DD-r2SCANH run on AlIn5As6 (R3, No. 146) finished: calculated maximum bandgap in the neighbourhood of the Fermi energy = 0.890 eV, calculated E_LUMO − E_HOMO = 0.890 eV
HSE run on iron trigallide (P4_2/mnm, No. 136) finished: calculated maximum bandgap in the neighbourhood of the Fermi energy = 0.960 eV, calculated E_LUMO − E_HOMO = 0.960 eV
HSE run on Ga2AgLiSe4 (I-4, No. 82), I on the Se site, 1-in-20 replacement finished: calculated maximum bandgap in the neighbourhood of the Fermi energy = 2.109 eV, calculated E_LUMO − E_HOMO = 0.000 eV; vs expt.: undoped Li0.5Ag0.5GaSe2 (alloy, I-42d): band gap 2.2 eV
r2SCAN+rVV10 run on W3Se2Te4 (P3m1), Sb substituting for Se (site 2 of 2), 1 in 8 finished: calculated maximum bandgap in the neighbourhood of the Fermi energy = 0.703 eV, calculated E_LUMO − E_HOMO = 0.000 eV
RS-DDH run on thallium trichlorostannate (R-3, No. 148), In on the Sn site, 1-in-6 replacement (remark: doubtful) finished: calculated maximum bandgap in the neighbourhood of the Fermi energy = 1.868 eV
rVV10 run on NiCO5 (P1, No. 1) (remark: doubtful: a missing or small moment may come from starting with too little spin, or none) finished: calculated maximum bandgap in the neighbourhood of the Fermi energy = 0.654 eV, calculated E_LUMO − E_HOMO = 0.654 eV
SOGGA11-X run on Mg2Cd2ZnTe5 (I-4m2), In substituting for Cd, 10% In (remark: doubtful: the k-mesh, or the interpolation on it, may be too coarse) finished: calculated maximum bandgap in the neighbourhood of the Fermi energy = 2.022 eV, total magnetization of the cell = 1 Bohr magnetons, maximum atom-resolved spin moment = 0.233 Bohr magnetons
WC run on open-framework Si (Si24) (Cmcm) finished: calculated maximum bandgap in the neighbourhood of the Fermi energy = 0.411 eV, calculated E_LUMO − E_HOMO = 0.411 eV; vs expt.: band gap 1.3 eV (orthorhombic o-Si24 (CAS zeolite type), quasidirect, approximate)
HISS run on silicon monophosphide (P-3m1, No. 164) finished: calculated maximum bandgap in the neighbourhood of the Fermi energy = 1.219 eV, calculated E_LUMO − E_HOMO = 1.219 eV; vs expt.: SiP (Cmc21): band gap 1.71 eV
GGA-PBEsol run on BaAg2SiSTe3 (Cm), Ga substituting for Si, 1 in 4 finished: calculated maximum bandgap in the neighbourhood of the Fermi energy = 0.270 eV, calculated E_LUMO − E_HOMO = 0.000 eV
r2SCAN+rVV10 run on Sn2Ge6Se7Te (Pm, No. 6), neutral Ge on the Sn site (site 1 of 2), supercell size: 32 atoms finished: calculated maximum bandgap in the neighbourhood of the Fermi energy = 0.968 eV, calculated E_LUMO − E_HOMO = 0.968 eV
M05-2X run on ScGeSbTe4 (Cm, No. 8) finished: calculated maximum bandgap in the neighbourhood of the Fermi energy = 2.794 eV, calculated E_LUMO − E_HOMO = 2.794 eV
HSE run on bismuth orthoniobate (C2/c, No. 15), Sn on the Nb site, 1-in-4 replacement finished: calculated maximum bandgap in the neighbourhood of the Fermi energy = 3.513 eV, calculated E_LUMO − E_HOMO = 0.000 eV; vs expt.: BiNbO4 (Pnna): optical gap 3.08 eV (at an unstated temperature, by diffuse reflectance, on a polycrystal)
rVV10 run on Ga2SeS (R-3m), N substituting for S, 1 in 8 finished: calculated maximum bandgap in the neighbourhood of the Fermi energy = 0.320 eV, calculated E_LUMO − E_HOMO = 0.000 eV
r2SCAN0 run on wurtz-stannite Cu2MgSiS4, As on the Si site, 1-in-4 replacement (remark: doubtful) finished: calculated maximum bandgap in the neighbourhood of the Fermi energy = 1.551 eV; vs expt.: undoped Cu2MgSiS4 (Pmn21): band gap 3.2 eV (powder, UV/Vis/NIR diffuse reflectance)
PBEsol0 run on ZnCdGeO4 (Cm, No. 8), N on the O site (site 4 of 8), with 6.25% nitrogen finished: calculated maximum bandgap in the neighbourhood of the Fermi energy = 2.492 eV, calculated E_LUMO − E_HOMO = 2.492 eV, total magnetization of the cell = 1 Bohr magnetons, maximum atom-resolved spin moment = 0.626 Bohr magnetons
r2SCAN0 run on Zn3Hg3SeTe5 (Pm, No. 6), Cd on the Hg site (site 2 of 3), 1-in-6 replacement finished: calculated maximum bandgap in the neighbourhood of the Fermi energy = 1.679 eV, calculated E_LUMO − E_HOMO = 1.679 eV
HSE run on NaInP (C2/m) finished: calculated maximum bandgap in the neighbourhood of the Fermi energy = 0.978 eV, calculated E_LUMO − E_HOMO = 0.978 eV
GGA-PBEsol run on bismuth oxyselenide (I4/mmm, No. 139), Zn on the Bi site, 1-in-10 replacement finished: calculated maximum bandgap in the neighbourhood of the Fermi energy = 0.681 eV, calculated E_LUMO − E_HOMO = 0.000 eV
HSE run on Al6InP7 (I-4m2, No. 119), Si on the P site (site 1 of 4), 1-in-14 replacement finished: calculated maximum bandgap in the neighbourhood of the Fermi energy = 1.576 eV, calculated E_LUMO − E_HOMO = 0.000 eV
r2SCAN+D3(BJ)-ATM run on Al4B2As3Sb3 (Cm, No. 8) finished: calculated maximum bandgap in the neighbourhood of the Fermi energy = 0.464 eV, calculated E_LUMO − E_HOMO = 0.464 eV
r2SCAN+D3(BJ) run on Na2SrSnI6 (R3), Cs substituting for Na (site 2 of 2), 1 in 6 finished: calculated maximum bandgap in the neighbourhood of the Fermi energy = 3.212 eV, calculated E_LUMO − E_HOMO = 3.212 eV
rVV10 run on Ga2Te2BrI (Cm, No. 8), neutral He at an interstitial site, supercell size: 36 atoms finished: calculated maximum bandgap in the neighbourhood of the Fermi energy = 0.741 eV, calculated E_LUMO − E_HOMO = 0.741 eV
HSE run on ZnMgO2 (P2/m, No. 10) finished: calculated maximum bandgap in the neighbourhood of the Fermi energy = 4.001 eV, calculated E_LUMO − E_HOMO = 4.001 eV; vs expt.: Mg0.5Zn0.5O (alloy): band gap 4.5 eV (film, metastable solid solution)